Computed values

formula, symmetry, case, method, remark, result, experiment
Y-V-Tl compound YV4Tl8, I4/mmm, -, GGA-PBE, -, maximum spin magnetic moment on a single atom 1.670 μB, -
lithium lanthanum tin selenide Li2La2Sn3Se10, I4/mmm, under 4 GPa pressure, GGA-PBEsol, -, lattice parameter a 5.068 Å; cell parameter along the c axis 29.32 Å; volumetric mass density 6.339 g/cm3; nearest-neighbor distance averaged over all atoms 2.657 Å; mean bond length between the Sn site and its 6 nearest neighbours 2.649 Å, -
VPd3Ni2SiGe2, Pm, +1.2% biaxial strain in the (001) plane, GGA-PBEsol, -, longest Pd–neighbour distance in the first coordination sphere 3.149 Å; lattice strain perpendicular to the (001) planes -1.840 %, -
As1 Ca2 F1, R-3m, under 10 GPa pressure, LDA, -, calculated minimum direct band gap 2.107 eV, -
zinc tungsten oxide Zn6WO8, Fm-3m, -, PBE+U, doubtful, polycrystalline longitudinal elastic wave velocity vl 5.005 km s⁻¹; shear sound speed (polycrystalline) 2.484 km s⁻¹; Debye temperature from elastic constants 368.7 K, -
Ge1 Mn1 O3, R3c, -, PET-OMat-S (machine-learned potential), without LO-TO splitting, ω_max(Γ) 681 1/cm, -
lithium tantalum niobium oxide Li2TaNbO6, P4mm, -, SevenNet-l3i5+D3(BJ) (machine-learned potential), -, heat of formation -2.53 eV atom⁻¹, -
platinum silicide PtSi, Pm-3m, -, GGA-PBE, -, cell volume per atom 14.6 A^3/atom, PtSi (Pnma): volume = 14.79 Å³/atom (diffraction)